Calculated properties

Task: estimate the r2SCAN result for SiC [Pmn21].
Answer: volume per atom 10.5 Å³ per atom
As measured, SiC (R3m) has a volume of 10.36 Å³/atom (diffraction).

Task: estimate the r2SCAN result for Be2PoTe(112) surface [I-42d].
Answer: E_surf 0.54 J m⁻²

Q: What does r2SCAN+U give for monazite-type VLaO4?
A: The calculated bandgap is 3.97 eV.
In the lab, it shows an optical gap of 3.4 eV (roughly, from a Tauc plot that assumes an indirect gap, at room temperature, by diffuse reflectance, on a polycrystal).

Task: estimate the r2SCAN+rVV10 result for CuAu-I ordered GaInAs2 [P-4m2] (temperature: 300).
Answer: lattice thermal conductivity κL in the c direction at 300 K from the phonon BTE with the r2SCAN functional 19.14 W/m-K
When In0.5Ga0.5As (alloy, F-43m) is measured, the thermal conductivity is 5 W/(m K) (polycrystal, lattice part, minimum of the alloy series).

Task: estimate the r2SCAN+U result for PbBiMnO4 [P-421c].
Answer: K0 45 GPa

Task: estimate the r2SCAN+U result for MnCrVO6 [P21].
Answer: volume per atom 9.7 Å³ per atom

Q: What does r2SCAN give for VNb2AlLi2O10 [I4/m]?
A: The formation energy per atom is -2.71 eV atom⁻¹.

Q: What does r2SCAN give for IrBiK2O6(100) surface [Fm-3m]?
A: The E_surf is 0.44 J m⁻².

Q: What does r2SCAN give for Ni8Co13Ta2B6 [Fm-3m]?
A: The density is 9.66 g/cm3, the ΔE vs. competing phases is -3 meV/atom, the atomization energy per atom is 5.50 eV atom⁻¹ and the D(EF) is 0.56 per eV per atom.

Q: What does r2SCAN give for SnGaAgSiP4(110) surface [I-4] (remark: may be polar)?
A: The E_surf is 0.84 J m⁻².

Task: estimate the r2SCAN+rVV10 result for ReHf2H(112) surface [Immm].
Answer: E_surf 1.61 J m⁻²

Q: What does r2SCAN give for hexagonal W2N3?
A: The formation energy per atom is -0.19 eV atom⁻¹.

Q: What does r2SCAN give for CaSrN4 [I41/amd]?
A: The magnetization M is 0.00 Bohr magnetons per atom.

Task: estimate the HSE06 result for Ga2La2PbSrO8 [P21].
Answer: calculated bandgap 4.91 eV

Q: What does r2SCAN+rVV10 give for Bi2Na3K3 [P4/nmm]?
A: The calculated bandgap is 0.61 eV.

Task: estimate the r2SCAN+U result for Au3NiO6 [C2/c] (temperature: 300, grain: 50) (remark: without scattering by spins).
Answer: r2SCAN+U Boltzmann-transport lattice thermal conductivity κl along the highest-κ direction at 300 K 17.97 W/m-K, orientation-averaged κph at 300 K with all elements monoisotopic (Boltzmann transport, r2SCAN with a Hubbard U correction) 16.72 W/m-K, κL along a at 300 K (BTE, r2SCAN+U) 16.74 W/m-K, lattice contribution to the thermal conductivity along b at 300 K (Peierls–Boltzmann equation, r2SCAN with a Hubbard U correction) 17.97 W/m-K and κph ∥ c (300 K, BTE, r2SCAN with Hubbard U) 15.78 W/m-K

Q: What does r2SCAN+U give for Au2NiGeO4 [P2/m]?
A: The shear elastic modulus is 60 GPa and the Young modulus is 162 GPa.

Q: What does HSE06 give for Mg6SeS5 [P-4m2]?
A: The calculated bandgap is 3.70 eV.

Q: What does Boltzmann equation in the hybrid HSE06 give for MgNi3O4 [Pm-3m] (temperature: 300)?
A: The mean ratio of phonon linewidth to phonon frequency at 300 K from the Boltzmann equation with HSE06 force constants is 1.29 % and the κC/(κP + κC) at 300 K (phonon BTE, HSE06) is 0.78 %.

Task: estimate the a learned potential, at 300 K with vibrations, on a structure that the potential relaxed and DFT didn't result for MgNi2Sn [Fm-3m].
Answer: MLIP atomic volume at 300 K with phonon contributions 14.42 Å³ per atom
In the lab, it shows a volume of 14.17 Å³/atom (diffraction).

Task: estimate the r2SCAN+rVV10 result for GaOsReGe2 [I4mm].
Answer: density 13.79 g/cm3, ΔE vs. competing phases 191 meV/atom, atomization energy per atom 5.46 eV atom⁻¹ and D(EF) 0.13 per eV per atom

Q: What does r2SCAN give for Si5As2 [C2/m]?
A: The volume per atom is 22.2 Å³ per atom.

Q: What does r2SCAN+U, with HSE06's ε∞ give for Na2MgCrO4 [Pc]?
A: The g33,max is 253.5 mV m/N, the maximum thickness-mode coupling k_t² for longitudinal bulk acoustic waves is 16.3 %, the max. thickness-shear k² is 28.1 % and the maximum piezoelectric energy-harvesting FOM (e31,f)²/(ε_0ε_r) is 21.2 GPa.

Task: estimate the r2SCAN result for GaLi2 [Cmcm].
Answer: formation energy per atom -0.30 eV atom⁻¹
When it is measured, the formation enthalpy is -73.8 kJ/mol, or -0.255 eV per atom (by direct reaction calorimetry).